Crystal  Symmetry  Case  experiment  Method  Remark  net magnetization [μ_B/atom]
TiCoLi2O4  P-1  -  -  LDA+U  -  0.38
MnLi4Na2O5  I4mm  -  -  r2SCAN  -  0.25
MnAu  Pm-3m  on the lattice of NiMn  -  PBE  -  1.66
Co2Fe  C2/m  -1.5% biaxial strain in the (001) plane  -  PW91  -  1.91
Al2FeMn  P4/mmm  -1.5% uniaxial strain along [100], other dimensions held  unstrained Al2FeMn (alloy, Pm-3m): saturation moment per atom = 0.4725 μB (5 K, vibrating sample magnetometry)  PBEsol  -  0.62
Ni5Ca  P6/mmm  -  -  LDA  -  0.00
ZrVS4  P-6m2  -  -  PBE+D3(BJ)  doubtful  0.13
NiMnCl4  -  atomically thin sheet, on the lattice of CdNiCl4  -  HSE06  -  1.17
PdCo3  Pmmm  -  -  PBE  -  1.37
NbVO4  I4_1md  spins ferromagnetic  -  r2SCAN  -  0.33
MnMo  Cmmm  +0.5% uniaxial strain along [100]  -  PW91  -  0.66
PdNi  R-3m  -  -  PBEsol  -  0.52
Fe4Mn  I4/mmm  -2% biaxial strain in the (001) plane  -  WC  doubtful  0.71
Fe3GaO6  R3  -  -  r²SCAN+rVV10  -  0.50
Fe2Li2TeO6  C2/m  -  -  PBE+U  -  0.00
Cu3MgO4  P-43m  -  -  MS2  -  0.37